First-principles data

r2SCAN predicts that monoclinic hafnium oxide (under +1.5% shear between [010] and [001]) (remark: doubtful) has a m_h* (harmonic average over directions) of 2.543 m_0.
Experimentally, BaNb2O6 (C2221) has a band gap of 3.84 eV (powder, diffuse reflectance). B3PW91 gives BaNb₂O₆ (barium metaniobate) (Pbcn) a calculated lowest direct band-gap energy E_dir of 5.402 eV.
r2SCAN gives Cu₉AuSn₂ (P4/mmm) an elastic modulus C33 of 172.2 GPa, an elastic modulus C44 of 68.87 GPa, a Poisson's ratio from the Hill-averaged bulk and shear moduli of 0.340, a polycrystalline longitudinal sound velocity of 4.452 km/s, a speed of sound (shear waves, polycrystal) of 2.193 km/s and a Debye temperature Θ_D from the average sound velocity of 306.4 K.
PBEsol predicts that CsYCdCl6 (P312) has a modulus of rigidity (Hill average) of 5.27 GPa, an E_Hill of 14.16 GPa, an elastic modulus C11 of 28.32 GPa, an elastic modulus C12 of 15.23 GPa and an elastic modulus C13 of 11.15 GPa.